Calculated properties

compound  space group  case  functional  remark  result  experiment
BaBiClO₂  Cmcm  -  r²SCAN+rVV10  -  net spin moment 0.00 μ_B/atom  -
Br₂MoO₂  Cc  -  the RPA on parting layers (on PBEsol's orbitals, with r²SCAN+D4's spacing and relaxation)  -  ACFDT-RPA exfoliation energy E_exf 11.6 meV Å⁻²  -
AgO₂Pd  Pmmm  neutral O vacancy, in the oxygen-rich limit  r2SCAN meta-GGA  -  formation enthalpy 1.94 eV  -
OsPZr  Pnma  -  OFR2  -  calculated band-gap energy 0.00 eV  OsPZr (P-62m): band gap 0 eV (a metal, no gap)
N₃Na₃W  Cc  (11-1) surface plane  r2SCAN meta-GGA  -  surface energy γ 0.83 J/m²  -
PrMoO4  C2/c  -  r²SCAN+U  -  D_calc 6.18 g/cc; formation energy ΔE_cp relative to the most competing phases -7 meV/atom  -
Ba2MnO4  I4/mmm  neutral O vacancy  r2SCAN meta-GGA  -  vacancy-induced change in total magnetic moment 0.00 μB  -
tetragonal tungsten bronze Ba₃Nb₅O₁₅  -  -  r²SCAN+rVV10  -  bulk modulus K 177 GPa  -
Dy3Au3Sb4  I-43d  -  HSE06 hybrid DFT  4f levels left out  calculated band-gap energy 0.95 eV  -
PRb₃Se₄  I-43m  (110) surface plane  r²SCAN+rVV10  -  semilocal electron affinity χ = E_vac − E_C 1.44 eV; ionization potential (semilocal DFT) 3.48 eV  -
ordered Ta₀.₇₅Nb₀.₂₅C  Pm-3m  -  r2SCAN meta-GGA  -  mean atomic volume 11.1 Å³ per atom  -
BeCaO₅Y₂  Pna2₁  (210) surface plane  r2SCAN meta-GGA  -  surface energy γ 1.42 J/m²  -
Ba5In5O12  P-1  -  r2SCAN meta-GGA  -  D_calc 6.45 g/cc; formation energy ΔE_cp relative to the most competing phases 76 meV/atom; cohesive energy E_c 4.78 eV per atom; total DOS at the Fermi energy 0.08 per eV per atom  -
HfCo4Ge2  P42/mnm  -  r2SCAN meta-GGA  -  bulk modulus K 175 GPa  -
FeLi₂Pd₃  Cmmm  -  r2SCAN meta-GGA  -  D_calc 8.07 g/cc; formation energy ΔE_cp relative to the most competing phases -1 meV/atom; cohesive energy E_c 3.68 eV per atom; total DOS at the Fermi energy 0.30 per eV per atom  -
Ba₃F₂In₂O₅  I4/mmm  -  the study of doping limits (r²SCAN, against HSE06's band edges)  -  depth of the n-type pinning level below the bottom of the conduction band 1.00 eV; E_F − E_V at the p-type doping limit 0.46 eV  -
Na₂O₂Sr  P-3m1  -  r²SCAN+rVV10  -  D_calc 3.70 g/cc; formation energy ΔE_cp relative to the most competing phases 17 meV/atom; cohesive energy E_c 4.01 eV per atom  -
S₅SbSc₆  C2/m  (131) surface plane  r2SCAN meta-GGA  -  surface energy γ 0.54 J/m²  -
MnNiSi₂  P2₁  -  r²SCAN+rVV10  -  calculated band-gap energy 0.00 eV  -
Co₆FeGa₃  P2₁/m  (10-2) surface plane  r2SCAN meta-GGA  -  surface energy γ 1.86 J/m²  -
NaGe2N3  Cmc21  (110) surface, atoms: as cut  HSE06, as a correction to r²SCAN+rVV10  -  ionization potential from the HSE06 hybrid functional 5.89 eV; E_vac − E_C (HSE06) 1.61 eV  -
Tc3Fe2Si3  P63/mcm  (21-30) surface  r2SCAN meta-GGA  -  surface energy γ 2.49 J/m²  -
InMnPt₅  P4/mmm  -  r2SCAN meta-GGA  -  mean atomic volume 17.0 Å³ per atom  -
Ca8YIn15O32  R-3m  -  r²SCANh  -  calculated SOC-corrected band gap 3.51 eV; D_calc 5.50 g/cc; formation energy ΔE_cp relative to the most competing phases 23 meV/atom  -
Co₂MgNi₂Y  Imm2  (211) surface plane  r2SCAN meta-GGA  -  surface energy γ 1.73 J/m²  -
CGaHfNb  P6₃mc  compare: mixture  BEEF-vdW against the same mixture relaxed again  -  reaction energy for formation from competing phases with the BEEF-vdW functional -16 meV/atom  -
Ba₂CuO₄Sc  P4/mmm  -  r²SCAN+U+rVV10  -  net spin moment 0.00 μ_B/atom  -
LaMnN₂  Pmmn  -  r2SCAN meta-GGA  -  D_calc 6.86 g/cc; formation energy ΔE_cp relative to the most competing phases -42 meV/atom; cohesive energy E_c 5.33 eV per atom  -
ordered Sn₀.₂₅Ge₀.₂₅Si₀.₅  I-42d  -  r²SCAN+rVV10  -  D_calc 4.30 g/cc; formation energy ΔE_cp relative to the most competing phases 96 meV/atom; cohesive energy E_c 4.19 eV per atom  -
NbMo  Fd-3m  (110) surface, slab: large  r2SCAN meta-GGA  -  E_ads(C) from r2SCAN 0.88 eV; E_ads(O) from r2SCAN -2.20 eV; r2SCAN adsorption energy of C relative to that of O 3.077 eV  -
Ba₂Hg₅Sn₃  Ibam  -  r²SCAN+rVV10  -  mean atomic volume 28.7 Å³ per atom  -
ordered Sb₂Se₁.₅S₁.₅  Pmc2₁  O interstitial defect  r²SCAN+rVV10, against HSE06's band edges  -  donor ionisation energy (E_C − E_D) 1.22 eV  -